Calculated properties

Formula; Symmetry; System; Method; Atomic volume [Å³ per atom]; experiment
AgLi₂Y₃; P4/mmm, no. 123; -; WC; 24.2; -
Cu₂Mg₂Ba; I4/mmm, no. 139; -1.5% [001] uniaxial strain; PET-OMat-S (machine-learned potential); 23.8; -
VTi₂C₃; P3̄m1, no. 164; -; DFT (PBEsol); 9.5; -
Au₂TiHf; P4mm, no. 99; -; r2SCAN+SOC; 18.0; -
PbTl₂I₃Cl; Cm, no. 8; -; DFT (PBEsol); 41.8; -
HgZnCo₂Pt₈; I4/mmm, no. 139; -; DFT (r2SCAN); 14.8; -
CuAsS; P3̄m1, no. 164; -; MS0; 19.2; CuAsS (Pnma): volume 19.35 Å³/atom (298 K, diffraction)
CuCd₂Pt₃; P3̄m1, no. 164; -; DFT (r2SCAN); 15.9; -
AuLa₂LiO₂Se₂; P4̄m2, no. 115; +0.8% (001) biaxial strain; MACE-MPA-0 (machine-learned potential); 19.5; -
NiV₂; P3̄m1, no. 164; -; optB88-vdW; 12.5; -
ZnCu₂Sc; Fm3̄m, no. 225; -; DFT (PBEsol); 14.1; -
ZnAgTi; P6̄m2, no. 187; -; LAK; 16.9; -
HfAg2In; P2/m; -; PET-OMat-S (machine-learned potential); 20.4; -
Ga₂Na₂Se₃Te; C2, no. 5; -; hybrid DFT (HSE06); 28.5; -
Hg₄ZnSSeTe₃; Cm, no. 8; -; HISS; 30.0; -
scheelite strontium tungstate; -; -; DFT (LDA); 13.8; -
Ba4In3Ga3Si2; Imm2; -; WC; 29.8; -
CuNaS; P6₃/mmc, no. 194; -; PET-OMAD-S (machine-learned potential); 17.7; -
CsClF6; R-3m; -1% uniaxial strain along [11-20]; PET-MAD-S 1.6+D3(BJ) (machine-learned potential); 17.0; -
Ti2Nb2Ru; R-3m; -; hybrid DFT (HSE06); 16.3; -
AgScF₄; P4/mmm, no. 123; -; MS-PBEl; 13.3; -
Ag2GaBO4; I-4; +0.75% biaxial strain in the (001) plane; MACE-MPA-0+D3(BJ) (machine-learned potential); 11.4; -
coesite (silica); -; +0.5% (010) biaxial strain; vdW-DF3-opt1; 11.6; unstrained SiO2 (C2/c): volume 12.71 Å³/atom (diffraction)
MgNi₂Nb; P4/mmm, no. 123; -; OFR2; 14.6; -
TiMo3S4Te4; P3m1; +1% uniaxial strain along [11-20]; rVV10; 22.7; -
In₃Sc₆CdMg₂; C2/m, no. 12; +2.4% (100) biaxial strain; DFT (r2SCAN); 22.8; -
Au2CdI4; I-42m; -; BEEF-vdW; 40.2; -
Zn₂IrSr; R3m, no. 160; -4.5% (0001) biaxial strain; SevenNet-l3i5 (machine-learned potential); 21.6; -
GaCuPdHf; F4̄3m, no. 216; -; r2SCAN+rVV10; 15.2; -
Eu3Bi2; P-3m1; -; PBEsol+U; 37.7; -
RuIr₇; P6̄m2, no. 187; -; DFT (r2SCAN); 14.2; -
Ni₉Pd₂Li; P3̄m1, no. 164; -; PET-OMat-S (machine-learned potential); 11.6; -